GaIn6P7 (space group R3m) by DFT-PBEsol => theoretical energy band gap 0.45 eV
NaLiAl2O4 (space group Pc), -1% biaxial strain in the (100) plane by DFT-PBE => average volume per atom 11.5 Å3/atom
AlB2-type TiB2 (space group P6/mmm) by DFT-PBEsol => average volume per atom 8.4 Å3/atom [experiment: volume 8.59 Å³/atom (diffraction)]
HfSnS4 (space group Cmmm) by MACE-MPA-0 (machine-learned potential) => formation enthalpy -0.83 eV/atom